Computed values

Formula; Space group; Case; Functional; Result; experiment
hcp aluminium; P63/mmc; -; EAM (force field); volume 17.1 Å³ per atom; Al (Fm-3m): volume 16.41 Å³/atom (diffraction)
Fe1 Mn1 Ni5 Pt1; P4/mmm; (100) in-plane biaxial strain of -0.5%; DFT (PBEsol); volume 11.4 Å³ per atom; -
BiAlO3; R3m; -; TPSS; volume 11.2 Å³ per atom; -
Ge3 Si6 Sn7; Pm; (010) in-plane biaxial strain of +3%; DFT (PBEsol); "density of states within about 0.4 eV of the Fermi level 0.209 states/eV per atom; energy relative to the unstrained cell 15.73 meV/atom; mean in-plane stress, positive in tension 3.187 GPa"; -
N3 Ta2 Zr1; P-62m; -; DFT (PBE); formation energy -1.24 eV per atom; -
Mo1 Si4 Ti1; Amm2; (100) in-plane biaxial strain of +2.4%; SevenNet-l3i5 (machine-learned potential); "energy relative to the unstrained cell 6.584 meV/atom; mean in-plane stress, positive in tension 3.101 GPa"; -
Hf2 O8 Ti1 Zr1; P-42m; (001) in-plane biaxial strain of -1.5%; SevenNet-l3i5 (machine-learned potential); volume 10.8 Å³ per atom; -
Ta1 W1; Cmmm; under uniaxial strain of -4.5% in the [010] direction, other dimensions fixed; DFT (PBEsol); lowest optical phonon at the zone centre (negative if imaginary) 138.4 cm⁻¹; -